formula; space group; theory; remark; formation energy per atom [eV atom⁻¹]; experimental value
FeLaO3; No. 160; PBE; -; -2.4; FeLaO3 (Pnma): formation enthalpy -2.801 eV/atom (compiled experimental thermochemistry)
SiGeO4; No. 113; PBE; doubtful: it includes the strain energy of another functional's geometry; -2.1; -